rock-salt PbTe (Fm-3m) by WC → volume 34 Å³/atom; vs experiment: volume 33.60 Å³/atom (diffraction)